Simulation summary

According to r²SCAN+D3(BJ)-ATM, LaAuZnGa2 in I-4m2, #119 (on the lattice of LaCuZnGa2) has a density of states within about 0.2 eV of the Fermi energy of 0.322 states/eV per atom.

According to PBEsol, LaIr in R-3m (on the lattice of LaCo) has a density of states within about 0.2 eV of the Fermi energy of 0.566 states/eV per atom and a ⟨v_F⟩ of 3.229 10⁵ m/s.

At the r2SCAN level, CsRb5Cl2Br4 in C2/m shows a V/N of 41 A^3/atom.

At the LDA level, WMo2Cr in F-43m, #216 (-1.5% biaxial strain in the (001) plane) shows a frequency of the lowest Γ-point optical mode (negative values denote imaginary frequencies) of 184.4 cm⁻¹.

At the PBEsol level, ordered Mg0.5Cd0.5S0.25Te0.75 in Cm, #8 (-1.2% biaxial strain in the (001) plane) (remark: doubtful) shows a static relative permittivity of 9.

At the PBEsol level, Mg2CdO3 in P42/mmc (remark: without LO-TO splitting) shows a top zone-centre optical mode of 665 cm⁻¹.

At the HSE06 level, MgY3N in Pmmm, #47 shows a ΔH_f of -0.7 eV per atom.

According to r²SCAN+rVV10, NiO2F2 in P-1, #2 (+2.4% uniaxial strain along [010]) has a V/N of 11 A^3/atom.

At the r2SCAN level, chalcopyrite copper gallium disulfide in I-42d, #122 shows an incompressibility of 85 GPa. In the lab, CuGaS2 (I-42d) shows a bulk modulus of 96 GPa (chalcopyrite).

At the r2SCAN level, B4P2AsSb in Pmm2, #25 shows a V/N of 14 A^3/atom.

At the PBEsol level, Y2MoO2 in I4/mmm, #139 (remark: not the ground state) shows a frequency of the lowest Γ-point optical mode (negative values denote imaginary frequencies) of 92.87 cm⁻¹.

At the HSE06+D3 level, β-gallium(II) selenide (-1% biaxial strain in the (10-10) plane) shows a calculated energy gap of 2.0 eV. As measured, unstrained GaSe (P63/mmc) has a band gap of 2.0 eV.

At the PET-OMat-S (machine-learned potential) level, Fe3GaAl2 in P4/mmm shows a Voigt–Reuss–Hill shear modulus of 71.32 GPa, a Hill Young's modulus E_H of 187.2 GPa, a C11 of 209.3 GPa, a C12 of 143.7 GPa, a C13 of 145.2 GPa and a C33 of 210.8 GPa.

At the PET-MAD-S 1.6 (machine-learned potential) level, Ge2SiC in Pmm2, #25 (+3% biaxial strain in the (001) plane) (remark: doubtful: it relaxed to a cell whose proportions differ from the given one's by over 8%) shows an energy relative to the unstrained structure of 16.17 meV per atom and a mean biaxial stress (tension positive) of 5.259 GPa.

At the PET-MAD-S 1.6 (machine-learned potential) level, ordered Hg0.4Zn0.6Se0.4Te0.6 in R3m, #160 shows a V/N of 29 A^3/atom.

At the r2SCAN level, AlTaO4 in F-43m shows a ΔH_f of -3.1 eV per atom.

According to PET-OMAD-S (machine-learned potential), NaBC in P6_3/mmc, #194 has a V/N of 9 A^3/atom.

At the PBEsol level, YLu5Al2O2 in I4/mmm shows a ΔH_f of -1.4 eV per atom.

According to r2SCAN, rhombohedral lanthanum gallate (+1.2% uniaxial strain along [1-100]) has a V/N of 12 A^3/atom. In the lab, unstrained LaGaO3 (R-3c) shows a volume of 11.91 Å³/atom (diffraction).

At the PBEsol level, ordered In0.4Ga0.4Al0.2N in I-4m2, #119 shows a transverse sound velocity v_t of the polycrystalline aggregate of 3.633 km s⁻¹ and a Debye characteristic temperature from elastic data of 517.5 K.

At the r2SCAN level, MgCd3S3Se in Pm shows a hole conductivity effective mass (directional harmonic mean) of 0.451 m0.

At the TPSS level, In4NP2Sb in P-4m2, #115 shows a V/N of 25 A^3/atom.

At the r2SCAN level, Na3GaP2O8 in C2/m, #12 shows an electron effective mass m* of 0.49 m0.

According to BEEF-vdW, ZrRuRhGa in F-43m (+2.25% shear strain between [110] and [001]) has a density of states within about 0.2 eV of the Fermi energy of 0.108 states/eV per atom, an energy relative to the unstrained structure of 2.135 meV per atom and a shear component of the stress tensor of 1.960 GPa.